Calculated properties

## L12 NbZn3, (3 1 1) surface plane
DFT-PBEsol results
surface energy: 2.2 J/m²

## orthorhombic Ge3Th2 in Fmmm, treated as non-magnetic
DFT-r2SCAN results
density: 9.29 g/cm³
cohesive energy: 5.45 eV/atom
states at Fermi level: 0.298 per eV per atom

## monoclinic Cd4Se6Si in Cc
r²SCAN+rVV10 results
volume: 26 Å³ per atom
expt.: volume 25.83 Å³/atom (diffraction)

## orthorhombic Ag2BaGeTe4 in I222
DFT-r2SCAN results
bulk modulus: 26 GPa

## orthorhombic SiTaTi in Fmmm
DFT-r2SCAN results
net moment: 0.0 μB per atom

## cubic Ba2O6TeZn in Fm-3m, (1 1 0) surface plane
DFT-r2SCAN results
surface energy: 1.1 J/m²

## monoclinic LaN3W in C2/c
G0W0 from r²SCAN (with r²SCAN's spin-orbit coupling added) results
computed least direct gap by G0W0 with spin-orbit coupling: 3.62 eV
computed excess of the least direct gap over the band gap by G0W0 with spin-orbit coupling: 0.05 eV

## orthorhombic Bi2Rb3Tl3 in Cmcm
r²SCAN+rVV10 results
net moment: 0.0 μB per atom

## tetragonal CrF3K
r²SCAN+U results
density: 3.35 g/cm³
energy above competing phases: 46 meV/atom

## Li4Sr3Si2N6 in C2/m
r²SCAN+rVV10 results
hole mass in the lightest direction: 0.57 mₑ
hole mass in the heaviest direction: 9.56 mₑ
distance from the holes' edge to the other spin's: 0.00 eV
holes' distance to the next band at their edge: 0.70 eV

## CoCuSb2 in P-3m1, (10-10) surface
BEEF-vdW, on RPBE's structures results
adsorption energy of H by BEEF-vdW: -0.14 eV
adsorption energy of O by BEEF-vdW: 1.02 eV
adsorption energy of H less that of O by BEEF-vdW: -1.16 eV

## Ti6N in P-31m
DFT-r2SCAN results
density: 4.65 g/cm³
energy above competing phases: 22 meV/atom
cohesive energy: 5.30 eV/atom
states at Fermi level: 0.75 per eV per atom

## hexagonal Ba3O9Sb2Zn in P6_3/mmc
DFT-r2SCAN results
net moment: 0.0 μB per atom

## monoclinic Hf5N3Zr in C2/m, (1 1 0) surface plane
DFT-r2SCAN results
surface energy: 2.4 J/m²

## hexagonal Se3Tb4Te in P6_3/mmc
r²SCAN+rVV10 results
bulk modulus: 85 GPa

## monoclinic GaO9V3 in C2/c, (1 0 0) surface plane
the study of adsorption in HSE06 (starting from r²SCAN's structures) results
adsorption energy of OH by HSE06: 1.35 eV